Simulation summary

Ta<sub>4</sub>NbMo<sub>3</sub>C<sub>4</sub> in No. 6 by MACE-MPA-0 (machine-learned potential) → formation energy -0.44 eV/atom
FeGeSi in No. 46 by PBEsol (remark: doubtful: it includes the strain energy of another functional's geometry) → formation energy -0.17 eV/atom
ordered Cd<sub>0.25</sub>Zn<sub>0.75</sub>S<sub>0.5</sub>Se<sub>0.5</sub> in No. 160 by rVV10 (remark: doubtful: it includes the strain energy of another functional's geometry) → formation energy -0.73 eV/atom
Ge5SiN8 in Pm by PBEsol (remark: doubtful) → formation energy -0.30 eV/atom
ordered Mg<sub>0.2</sub>Cd<sub>0.2</sub>Zn<sub>0.6</sub>S in No. 160 by PET-MAD-S 1.6 (machine-learned potential) → formation energy -1.09 eV/atom
HfRe in No. 187 by PBE (remark: doubtful) → formation energy 0.24 eV/atom
GaTe in R3m by PBEsol+D3(BJ) (remark: doubtful: it includes the strain energy of another functional's geometry) → formation energy -0.24 eV/atom [measured: GaTe (C2/m): formation enthalpy -78 kJ/mol (298 K, calorimetry)]
ordered SnSe<sub>0.5</sub>Te<sub>1.5</sub> in No. 156 by r2SCAN (remark: doubtful: it includes the strain energy of another functional's geometry) → formation energy -0.05 eV/atom
Ge2SSe in R3m by MACE-MPA-0 (machine-learned potential) → formation energy -0.21 eV/atom
GaAl2F9 in P4/mmm by vdW-DF-C09 (remark: doubtful: it includes the strain energy of another functional's geometry) → formation energy -3.34 eV/atom
MgCdZrGeO<sub>6</sub> in No. 146 by SevenNet-0 (machine-learned potential) → formation energy -2.24 eV/atom
ordered Sn<sub>0.5</sub>Ge<sub>0.5</sub>O in No. 129 by WC (remark: doubtful: it includes the strain energy of another functional's geometry) → formation energy -1.23 eV/atom
TaWO<sub>4</sub> in No. 65 by r2SCAN+rVV10 (remark: doubtful: it includes the strain energy of another functional's geometry) → formation energy -2.43 eV/atom
ordered Ge<sub>0.25</sub>Si<sub>0.75</sub>O<sub>2</sub> in No. 156 by PBE (remark: doubtful: it includes the strain energy of another functional's geometry) → formation energy -2.43 eV/atom
VPtSSe<sub>3</sub> in No. 6 by PBE+D3(BJ) → formation energy -0.52 eV/atom
NiCuBC in No. 38 by PBEsol → formation energy 0.33 eV/atom
ordered BaZr<sub>0.5</sub>Ti<sub>0.5</sub>O<sub>3</sub> in No. 139 by r2SCAN → formation energy -3.56 eV/atom
Heusler MnCo<sub>2</sub>Si by SevenNet-l3i5 (machine-learned potential) → formation energy -0.46 eV/atom [measured: formation enthalpy -169 kJ/mol (at 298 K, by direct synthesis calorimetry)]
HfWO<sub>4</sub> in No. 4 by LDA (remark: doubtful: it includes the strain energy of another functional's geometry) → formation energy -2.89 eV/atom
SiPd in No. 194 by SevenNet-l3i5 (machine-learned potential) → formation energy -0.42 eV/atom [measured: SiPd (Pnma): formation enthalpy -57.8 kJ/mol]
ordered PbZr<sub>0.5</sub>Hf<sub>0.5</sub>O<sub>3</sub> in No. 25 by PBE (remark: doubtful: it includes the strain energy of another functional's geometry) → formation energy -2.54 eV/atom
tantalum phosphide (TaP) in No. 109 by PBEsol → formation energy -1.02 eV/atom
ordered In<sub>0.5</sub>Al<sub>0.5</sub>P<sub>0.5</sub>As<sub>0.5</sub> in No. 115 by r2SCAN+SOC (remark: doubtful: it includes the strain energy of another functional's geometry) → formation energy -0.51 eV/atom
TaSnSe<sub>2</sub>S<sub>2</sub>, freestanding sheet by LDA (remark: doubtful: it includes the strain energy of another functional's geometry) → formation energy -0.48 eV/atom
Ga8Te2Se3S3 in P3m1 by r2SCAN+rVV10 (remark: doubtful: it includes the strain energy of another functional's geometry) → formation energy -0.61 eV/atom
Ti<sub>3</sub>Ta<sub>3</sub>Al<sub>2</sub>C<sub>4</sub> in No. 164 by r2SCAN (remark: doubtful: it includes the strain energy of another functional's geometry) → formation energy -0.85 eV/atom
CrFeCl<sub>3</sub>Br<sub>3</sub> in No. 146 by LDA (remark: doubtful: it includes the strain energy of another functional's geometry) → formation energy -0.95 eV/atom
K3Cd2Cl7 in I4/mmm by PET-OMat-S (machine-learned potential) → formation energy -1.67 eV/atom
K2AuAsCl6 in Fm-3m by WC (remark: doubtful: it includes the strain energy of another functional's geometry) → formation energy -1.28 eV/atom
Au<sub>3</sub>Cu<sub>5</sub>Sn<sub>8</sub> in No. 6 by PET-OMat-S (machine-learned potential) → formation energy -0.10 eV/atom
Ge3C5 in Cm by PBEsol (remark: doubtful: it includes the strain energy of another functional's geometry) → formation energy 1.00 eV/atom
Rb<sub>4</sub>PBr in No. 187 by PBEsol → formation energy -0.67 eV/atom